orthorhombic K2NaInAs2 in Ibam, orthorhombic / GGA-PBE / lowest Γ-point phonon frequency excluding acoustic modes (imaginary reported as negative) 65.58 cm^-1
rhombohedral CuTaO3 in R-3c, rhombohedral / GGA-PBE (remark: doubtful) / one-third of the trace of the high-frequency dielectric tensor 9.424 / static refractive index n(0) averaged over directions 3.070
tetragonal TlHF2 in P4/mmm, tetragonal / PET-MAD-S 1.6 (machine-learned potential) / C44 7.33 GPa
orthorhombic ZrTiO4 in Pmn2_1, orthorhombic, -1.5% biaxial strain in the (001) plane / GGA-PBE / calculated bandgap 2.18 eV [lab value: unstrained ZrTiO4 (alloy, Pbcn): band gap 3.65 eV (diffuse reflectance at room temperature)]
orthorhombic YVO3 in Imma, orthorhombic, +2% uniaxial strain along [010], other dimensions held / GGA-PBE / calculated bandgap 0.00 eV [lab value: unstrained YVO3 (orthorhombic perovskite, G-type spin and C-type orbital order, Pnma): band gap 1.5 eV (single crystal, 10 K, reflectivity with Kramers-Kronig analysis)]
hexagonal YGa2 in P6/mmm, hexagonal / r²SCAN (remark: without LO-TO splitting) / top zone-centre optical mode 279 cm^-1
rhombohedral Fe2Co4PbSi in R-3m, rhombohedral / GGA-PBEsol / net magnetic moment μ 1.18 μ_B/atom
Sn2CGe in Cm / GGA-PBE / E_f 0.56 eV/atom
orthorhombic Co2OF3 in Imma, orthorhombic / r²SCAN / net magnetic moment μ 0.17 μ_B/atom
monoclinic Y2InBN4 in Cm, monoclinic / MACE-MPA-0 (machine-learned potential) (remark: without LO-TO splitting) / top zone-centre optical mode 1593 cm^-1
rock salt CaS / GW (G0W0 from PBE) / calculated bandgap 4.26 eV [lab value: band gap 4.43 eV (NaCl structure, 2 K, indirect, X-Gamma)]
rhombohedral In3AlO6 in R3, rhombohedral / GGA-PBEsol / volume per atom 11.6 A^3/atom
cubic CdS in F-43m, cubic / GGA-PBEsol / modulus of rigidity (Hill average) 17.66 GPa / Young's modulus (Voigt–Reuss–Hill average) 48.39 GPa / C11 74.75 GPa / C12 55.54 GPa / C44 26.53 GPa [lab value: CdS (P63mc): Young's modulus 42 GPa; CdS (hexagonal, P63mc): shear modulus 15 GPa (293 K, polycrystal average from single-crystal data)]
tetragonal Ca2SrPBi in P4/mmm, tetragonal / MACE-MPA-0 (machine-learned potential) / E_f -0.90 eV/atom
trigonal TiSiC2 in P3m1, trigonal / PET-MAD-S 1.6 (machine-learned potential) / lowest Γ-point phonon frequency excluding acoustic modes (imaginary reported as negative) 235.9 cm^-1
trigonal WReS3Te in P3m1, trigonal / PBE+D3(BJ) / volume per atom 19.1 A^3/atom